CaF2-type CoSi2 was studied in GGA-PBEsol (remark: without LO-TO splitting), where its highest phonon wavenumber at q = 0 (without LO–TO splitting) equals 345 cm^-1.

Measurements on BP (zinc blende, F-43m) find a highest zone-centre phonon of 794 cm⁻¹ (300 K, Raman scattering). wurtzite BP (P63mc) was studied in r²SCAN (remark: without LO-TO splitting), where its highest phonon wavenumber at q = 0 (without LO–TO splitting) equals 817 cm^-1.

AgAl3 intermetallic (#123) was studied in GGA-PBE (remark: without LO-TO splitting), where its highest phonon wavenumber at q = 0 (without LO–TO splitting) equals 281 cm^-1.

TiN (titanium nitride) (lattice parameters set to HfN values) was studied in PBE+rVV10L (remark: without LO-TO splitting), where its highest phonon wavenumber at q = 0 (without LO–TO splitting) equals 305 cm^-1.